Simulation summary

formula & space group & case & method & remark & result & measured \\
\hline
SnSiS$_{4}$ & I$\bar{4}$, tetragonal & - & PET-OMAD-S (machine-learned potential) & - & bulk modulus 19 GPa & - \\
CuScSe$_{2}$ & I4$_{1}$/amd, tetragonal & - & PET-MAD-S 1.6 (machine-learned potential) & - & formation energy -1.16 eV/atom & - \\
Nb$_{2}$Zr$_{2}$N$_{3}$ & I4/mmm, tetragonal & +2.4% uniaxial strain along [110] & PET-OMat-S (machine-learned potential) & - & volume 13.0 Å³/atom & - \\
Mg4Zn3O7 & Imm2 & - & rigid-ion Morse (force field) & - & lowest optical phonon at the zone centre (negative if imaginary) 114.6 cm⁻¹ & - \\
CaMnBi2 & P4/nmm & -2% biaxial strain in the (110) plane & DFT-PBEsol & - & density of states within about 0.2 eV of the Fermi level 0.380 states/eV per atom; largest spin moment on one atom 3.576 μB; energy relative to the unstrained cell 7.278 meV/atom; mean in-plane stress, positive in tension -2.082 GPa & unstrained CaMnBi2 (P4/nmm): ordered moment 3.73 μB (for Mn, 10 K, neutron powder diffraction) \\
Al$_{2}$Cu & P$\bar{3}$m1, trigonal & - & DFT-PBEsol & without LO-TO splitting & highest zone-center phonon 347 cm-1 & - \\
cubic In$_{2}$Ge$_{2}$O$_{7}$ & - & - & PBE+D3(BJ) & - & electron effective mass 0.19 m_e & - \\
K$_{4}$InTaCl$_{12}$ & R$\bar{3}$m, rhombohedral & - & hybrid DFT (HSE06) & - & theoretical smallest direct gap 2.844 eV & - \\
MgPbZr$_{2}$S$_{6}$ & Pmm2, orthorhombic & - & PET-MAD-S 1.6 (machine-learned potential) & - & formation energy -1.36 eV/atom & - \\
Au$_{3}$Ag$_{2}$In$_{2}$Sn$_{2}$ & Imm2, orthorhombic & -0.75% biaxial strain in the (100) plane & DFT-PBE & - & lattice constant a 4.638 Å; lattice constant b 4.650 Å; lattice constant c 19.70 Å; density 9.955 g/cm³; mean distance to the nearest neighbour 2.818 Å; shortest distance from Au to its first shell of neighbours 2.806 Å & - \\
V$_{2}$MoRu & Fm$\bar{3}$m, cubic & at 1.5 GPa & LDA (VWN)+SOC & - & theoretical band gap 0.00 eV & - \\
In$_{2}$AsSb & Pmn2$_{1}$, orthorhombic & - & DFT (r2SCAN) & without LO-TO splitting & highest zone-center phonon 212 cm-1 & - \\
InAlPAs & P3m1, trigonal & - & DFT-PBE & without LO-TO splitting & highest zone-center phonon 362 cm-1 & - \\
In$_{2}$O & Pn$\bar{3}$m, cubic & - & DFT-PBEsol & - & density of states within about 0.2 eV of the Fermi level 0.509 states/eV per atom; elastic constant C44 -8.54 GPa & - \\
Al$_{3}$GaO$_{6}$ & R3, rhombohedral & - & MS2 & - & hole mass (harmonic mean over directions) 1.805 m_e & - \\
PtHg$_{4}$ & Im$\bar{3}$m, cubic & - & DFT-PBE & - & density of states within about 0.2 eV of the Fermi level 0.200 states/eV per atom & - \\
WMo$_{2}$ & P$\bar{3}$m1, trigonal & - & PET-OMat-S (machine-learned potential) & - & lowest optical phonon at the zone centre (negative if imaginary) 174.9 cm⁻¹ & - \\
Mo$_{2}$Se$_{3}$Te & Imm2, orthorhombic & +3% biaxial strain in the (010) plane & r2SCAN+rVV10 & - & electron effective mass 0.62 m_e & - \\
Hf$_{2}$TiS$_{3}$Se$_{3}$ & P3m1, trigonal & - & PBE+D3(BJ) & - & volume 21.7 Å³/atom & - \\
Ge7Si & C2/m & +1% biaxial strain in the (001) plane, other dimensions held & GFN1-xTB (tight binding) & - & energy relative to the unstrained cell 2.391 meV/atom; mean in-plane stress, positive in tension 1.490 GPa & - \\
KO$_{4}$I & I4$_{1}$/a, tetragonal & on the lattice of KO4Br & DFT-PBE & doubtful & hole mass (harmonic mean over directions) 8.236 m_e & - \\
GeS & - & 2D slab, +2% biaxial strain in its plane & rVV10 & - & electron affinity 3.39 eV & - \\
In$_{2}$GaP$_{3}$ & P3m1, trigonal & - & DFT-PBEsol & - & volume 23.6 Å³/atom & - \\
Hf2Nb3N5 & P-6m2 & - & DFT-PBE & - & density of states within about 0.2 eV of the Fermi level 0.343 states/eV per atom & - \\